Calculated properties

At the PBEsol level, FeMoCr2 (space group Fm-3m, #225) (remark: not the ground state) shows a total magnetic moment per atom of 0.52 μB per atom. At the r2SCAN+SOC level, Ni2CoIrSi2 (space group P4mm, #99) shows a total magnetic moment per atom of 0.25 μB per atom. According to r2SCAN, Co2Mo (space group Immm, #71) has a total magnetic moment per atom of 0.79 μB per atom. At the MS-B86bl level, Ag2FePd3 (space group P4/mmm, #123) shows a total magnetic moment per atom of 0.65 μB per atom. At the WC level, CuMn (space group P4/mmm, #123) (on the lattice of MnPd) shows a total magnetic moment per atom of 0.00 μB per atom. At the PBEsol level, EuC2 (europium dicarbide) (space group I4/mmm, #139) (+3% biaxial strain in the (001) plane) shows a total magnetic moment per atom of 2.26 μB per atom. In experiments on unstrained EuC2 (C2/c), the saturation moment per atom is 2.233 μB (ceramic, 2.5 K, vibrating sample magnetometry up to 14 T). According to EV93, Mo4Se3 (space group R-3m, #166) (on the lattice of Bi4Se3) has a total magnetic moment per atom of 0.86 μB per atom. According to PBEsol+SOC, L12 Ni3Co (space group Pm-3m) has a total magnetic moment per atom of 0.90 μB per atom. As measured, Co0.25Ni0.75 (alloy, Fm-3m) has a saturation moment per atom of 0.89 μB.